When monoclinic YMo4N5 (space group P2/c, No. 13) is calculated with r²SCAN, the formation energy is -0.81 eV per atom. When tetragonal Mn4CuGa (space group P4/mmm, No. 123) is calculated with r²SCAN, the formation energy is -0.14 eV per atom. We ran r²SCAN on Sr2SbF (space group R-3m) and found that its net magnetic moment is 0.00 μB per atom. When monoclinic Ga8O5(BO4)(BO3)3 (space group Cm, No. 8) is calculated with the RPA on the volume (on r2SCAN's orbitals), the volume by the RPA is 11.34 Å³ per atom. We ran r²SCAN on monoclinic SrMo2O5 (space group P2/m, No. 10) and found that its computed band gap is 0.00 eV. We ran r2SCAN+U on monoclinic Ti3O5 (space group C2/c, No. 15) and found that its volume is 13.0 Å³ per atom. When Ti3O5 (Cmcm) is measured, the volume is 10.77 Å³/atom (diffraction). We ran r²SCAN on TiHg (space group P4/mmm) and found that its bulk modulus is 113 GPa. We ran r2SCAN+rVV10 on monoclinic GeSb2Se6 (space group P21/c, No. 14) (spin-unpolarized) and found that its volume is 32.6 Å³ per atom. When Co4GaGe3 (space group R3) is calculated with r²SCAN, the largest atomic moment is 0.89 μB, the magnetisation is 0.36 T, the size of the spin polarisation at Fermi level is 100 % and the lead of parallel spins over the best other order is 15 meV per magnetic atom. We ran the learned potential PET-MAD, at its own relaxed structure and not DFT's on orthorhombic LaAlZrO5 (space group Pnma, No. 62) and found that its volume in a learned potential, at its own relaxed structure is 12.91 Å³ per atom, its formation energy in a learned potential, at its own relaxed structures is -3.550 eV per atom and its energy above rivals in a learned potential, at its own relaxed structures is 125 meV per atom. When trigonal GaTiAsO6 (space group P321, No. 150) is calculated with r2SCAN+rVV10, the volume is 9.7 Å³ per atom. We ran r²SCAN on monoclinic Pt3AgO (space group P21/c, No. 14) and found that its volume is 14.6 Å³ per atom. We ran r²SCAN on triclinic GeNbO4 (space group P1, No. 1) and found that its volume is 11.8 Å³ per atom. When monoclinic CuMgGe3N5 (space group P21, No. 4) is calculated with r²SCAN, the density is 5.47 g/cm³, the energy above competing phases is 89 meV/atom and the cohesive energy is 4.40 eV/atom. When rhombohedral MgZn3S4 (space group R-3, No. 148) is calculated with HSE06, the computed band gap is 2.64 eV. Experimentally, Zn0.75Mg0.25S (alloy, P63mc) has a band gap of 3.95 eV (film, 300 K, optical transmission). We ran PBEsol+U+V on monoclinic Fe6O8(OH)2·H2O (space group C2, No. 5) (element: Fe) and found that its mean U by linear response is 6.17 eV, its mean V to the ligands by linear response is 1.04 eV and its d share of the valence-band top by PBEsol+U+V is 17 %. When monoclinic Ni5B3 (space group C2/m, No. 12) is calculated with r²SCAN, the volume is 8.5 Å³ per atom. We ran r2SCAN+rVV10 on monoclinic C5H4 (space group Pm, No. 6) and found that its density is 1.74 g/cm³ and its cohesive energy is 5.39 eV/atom. We ran r2SCAN+DMFT at 600 K with a fixed double counting, paramagnetic on rhombohedral Sr9Mo7O24 (space group R-3, No. 148) (double counting: fixed, bands: r2scan, kelvin: 600) and found that its paramagnet's gap by DMFT is 0.0 eV, its paramagnet's largest lasting local moment along one axis by DMFT is 1.40 μB and its largest instantaneous local moment along one axis by DMFT is 2.06 μB. We ran r²SCAN on monoclinic Zn3InGaN4 (space group Pm, No. 6) and found that its volume is 12.4 Å³ per atom. When trigonal Cr2Sn2S5 (space group P-3m1, No. 164) is calculated with r2SCAN+rVV10, the volume is 19.7 Å³ per atom. When monoclinic YIF8 (space group P21, No. 4) is calculated with r2SCAN+rVV10, the volume is 15.8 Å³ per atom. When ZnAl2Se4 (space group I-4) is calculated with r²SCAN, the bulk modulus is 45 GPa. Experimentally, it has a bulk modulus of 43.7 GPa (defect chalcopyrite, second-order Birch-Murnaghan fit, high-pressure X-ray diffraction). When triclinic K8MnGa4Al3O16(OH)4 (space group P1, No. 1) is calculated with r²SCAN, the shear modulus is 20 GPa and the Young's modulus is 51 GPa. When CuGeO3 (space group Pnma) is calculated with r2SCAN+U, the net magnetic moment is 0.00 μB per atom. We ran r²SCAN on monoclinic Ba4Ni2O7 (space group C2/m, No. 12) and found that its formation energy is -2.22 eV per atom. When tetragonal SrCoSi(001) (space group P4/nmm, No. 129) (spin-unpolarized) is calculated with PBEsol, the work function is 2.64 eV. We ran r2SCAN+rVV10 on monoclinic InSe (space group C2/m, No. 12) and found that its shear modulus is 10 GPa and its Young's modulus is 24 GPa. We ran r2SCAN+rVV10 on monoclinic Cu2GaAl3P2Se4(010) (space group C2, No. 5) (remark: may be polar) and found that its surface energy is 1.40 J/m². We ran r2SCAN+U on Mg3MnFe4Mo4O16 (space group C2/m) and found that its bulk modulus is 176 GPa. When orthorhombic BaSrZr2O6(010) (space group Cmmm, No. 65) is calculated with r²SCAN, the surface energy is 1.41 J/m². We ran r²SCAN on orthorhombic SrY3HfN5 (space group Immm, No. 71) and found that its volume is 14.5 Å³ per atom.